First-principles data

Calculations on BiO6Sn2Ta in P4/mmm with GGA-PBE yield a calculated energy gap of 0.00 eV.

Calculations on HgPbS2 in P3m1 with HSE06@PBE yield a calculated energy gap of 1.29 eV.

With GGA-PBEsol, we obtain for AlInGa2Zn2O8 in Pm (-1.5% uniaxial strain along [100], other dimensions held) a calculated energy gap of 1.52 eV.

With HSE06@PBE, we obtain for Sn2O3 (tin sesquioxide) in Cmcm a calculated energy gap of 2.47 eV.

With GGA-PBEsol, we obtain for CdGa2GeN4 in I-4 (+1.5% equibiaxial strain in (001), other strain components zero) a calculated energy gap of 0.75 eV.

With GGA-PBE, we obtain for Au2GeLa2Pb in P3m1 a calculated energy gap of 0.00 eV.

With GGA-PBEsol, we obtain for Ag2NiSn in F-43m a calculated energy gap of 0.00 eV.

Calculations on As2In3Sb in P3m1 (-1.5% uniaxial deformation along [11-20]) with revPBE yield a calculated energy gap of 0.00 eV.

With TPSS, we obtain for BrCl5Rb6 in Cmmm a calculated energy gap of 4.89 eV.

Calculations on Al3B2N6Sc in P3m1 (at 16 GPa) with HSE yield a calculated energy gap of 3.70 eV.

With LDA, we obtain for Sn4SSe3 in P4/mmm a calculated energy gap of 0.00 eV. As measured, Sn4SSe3 (alloy, Pnma) has a band gap of 0.99 eV (77 K).

With r²SCAN, we obtain for full-Heusler GeMnRh2 a calculated energy gap of 0.00 eV.

With PBE0, we obtain for GeSi2Sn in P31m (biaxial ε_∥ = -2%, (0001) plane) a calculated energy gap of 1.31 eV.

With SCAN, we obtain for Nb (niobium) (at 6 GPa) a calculated energy gap of 0.00 eV. When Nb (Im-3m) at ambient pressure is measured, the band gap is 0 eV (a metal, no gap).

With HSEsol, we obtain for TaVO5 in P2/m (+3% biaxial strain in the (001) plane) a calculated energy gap of 1.82 eV.

Calculations on Mo3S7SeV in P3m1 with HSE yield a calculated energy gap of 0.00 eV.

With HSE06@PBE, we obtain for Si3Sn2 in C2/m ([001]–[010] shear strain: +1.2%) a calculated energy gap of 0.71 eV.

With HSE06@PBE, we obtain for TlSbO2 in P4mm (-2.25% biaxial strain in the (001) plane) a calculated energy gap of 1.53 eV.

Calculations on A15 GeTa3 in Pm-3n with LDA yield a calculated energy gap of 0.00 eV. As measured, GeTa3 (Pm-3n) has a band gap of 0 eV (A15 (Cr3Si type), a metal, no gap).

Calculations on a 2D slab of PPbS3 (same cell size and shape as SnPS3) with SCAN yield a calculated energy gap of 2.37 eV.

With B3LYP, we obtain for Ge2Bi2Te5 in Cm a calculated energy gap of 0.64 eV.

With GGA-PBE, we obtain for Pd5Ta in F-43m (same cell size and shape as HfPd5) a calculated energy gap of 0.00 eV.

Calculations on In5N6Sc in P31m (same cell size and shape as In5AlN6) with GGA-PBEsol yield a calculated energy gap of 0.80 eV.

Calculations on PbAlSiH in P3m1 (on the lattice of BaAlSiH) with optB88-vdW yield a calculated energy gap of 0.00 eV.

With GFN1-xTB (tight binding), we obtain for Ge7Pb in P3m1 (at 4 GPa) a calculated energy gap of 0.00 eV.

With LDA, we obtain for AlCuNi4Se8 in F-43m a calculated energy gap of 0.00 eV.

With optB88-vdW, we obtain for Mo2ReS8Zr in P3m1 (biaxial ε_∥ = -1.2%, (0001) plane) a calculated energy gap of 0.00 eV.

With r²SCAN, we obtain for CuGeInSe4 in I-4 (biaxial ε_∥ = +1%, (001) plane) a calculated energy gap of 1.08 eV. In the lab, unstrained CuGeInSe4 (tetragonal) shows a band gap of 1.26 eV.

Calculations on Cu6GaPb in Pmm2 (-3% uniaxial deformation along [100]) with GGA-PBEsol yield a calculated energy gap of 0.00 eV.

With HSE06@PBE, we obtain for GaAl3O6 in R3 (+4.5% shear strain between [11-20] and [1-100]) a calculated energy gap of 6.55 eV. As measured, GaAl3O6 (alloy, R-3c) has a band gap of 7.88 eV (film, XPS energy-loss onset).

Calculations on L12 zirconium trialuminide with PW91 yield a calculated energy gap of 0.00 eV. In experiments on ZrAl3 (tetragonal, I4/mmm), the band gap is 0 eV (a metal, no gap).

Calculations on Li2O4RhSc in P-3m1 (at 7.5 GPa) with r²SCAN yield a calculated energy gap of 1.48 eV.